Calculated properties

Compound	Symmetry	Functional	ΔE_f [eV per atom]	observed
trigonal TlPbGaF6	P3	DFT (PBE)	-2.33	-
orthorhombic La2PdO2S2	Immm	HSE06 hybrid DFT	-2.48	-
rhombohedral LiSbS2	R-3m	r2SCAN meta-GGA	-0.73	-
cubic CsCdCl3	Pm-3m	r2SCAN meta-GGA	-1.79	CsCdCl3 (6-layer polytype, P63/mmc): formation enthalpy -873 kJ/mol (powder, 298.1 K, solution calorimetry)
tetragonal Co2Ni3Be	P4/mmm	r2SCAN meta-GGA	-0.14	-
ThN2	C2/c	r2SCAN meta-GGA	-1.29	-
rhombohedral K4SrAs2	R-3m	r2SCAN+rVV10	-0.49	-
trigonal NiCoTe2	P-3m1	r2SCAN meta-GGA	-0.07	-